| Compound | Symmetry | System | Functional | Remark | Result | lab value |
|---|---|---|---|---|---|---|
| cubic ZnMg3S4 | P-43m | - | HSE06 hybrid DFT | - | computed bandgap 4.1 eV | - |
| tetragonal PdNiGe | P4/nmm | - | r2SCAN meta-GGA | - | −ΔE for reaction with S(s) 0.55 eV/atom | - |
| orthorhombic MnKO2 | Pmc21 | double counting: following, kelvin: 600 | PBEsol+DMFT at 600 K | - | percentage of magnetic-ion-derived states at the poorer edge of the DMFT gap Eg, reported as 0 if Eg is zero or set by a wide band 57 % | - |
| TiP-type HfAs | P63/mmc | - | r2SCAN meta-GGA | - | K0 135 GPa | - |
| RbHBrF | Ima2 | - | r2SCAN meta-GGA | - | ΔHf -1.8 eV/atom | - |
| Gd2CF2 | P-3m1 | - | r2SCAN meta-GGA | - | shear elastic modulus 68 GPa; modulus of elasticity 170 GPa | - |
| orthorhombic BeCO3 | Ama2 | - | G0W0@r²SCAN | - | computed difference between the direct and fundamental G0W0 band gaps without excitonic effects 0.15 eV | - |
| hexagonal V2CAs | P63/mmc | - | r2SCAN meta-GGA | - | density 6.66 g/cm³; energy above the lowest-energy combination of other phases 12 meV/atom; cohesive energy of the solid 5.58 eV/atom; DOS at the Fermi level 0.59 per eV per atom | density 6.63 g/cm³ (theoretical density from lattice parameters) |
| cubic BiK2Cs | Fm-3m | - | HSE06 hybrid DFT | - | computed smallest direct gap 0.93 eV | - |
| NaNiO2 | Pmmn | - | r²SCAN+U | - | ΔHf -1.3 eV/atom | - |
| cubic AlTc3C | Pm-3m | - | r2SCAN meta-GGA | - | computed bandgap 0.0 eV | - |
| tetragonal InKSe2 | I4/mcm | - | HSE06 hybrid DFT | - | computed bandgap 2.7 eV | InKSe2 (C2/c): band gap 2.71 eV (film, UV/visible spectroscopy) |
| monoclinic MnCuKF6 | P2/m | - | r2SCAN meta-GGA | the magnetic order is undecided | magnetic moment 0.4 Bohr magnetons per atom | - |
| cubic KBH4 | F-43m | - | GGA-PBE | - | computed smallest direct gap 6.42 eV | - |
| orthorhombic AuRbSe2 | Immm | - | r²SCAN+rVV10 | - | magnetic moment 0.0 Bohr magnetons per atom | - |
| alpha-GaO2H | Pnma | - | HSE06 hybrid DFT | - | computed smallest direct gap 5.57 eV | GaO2H (Pnma): band gap 4.9 eV (nanostructure, UV-vis absorption) |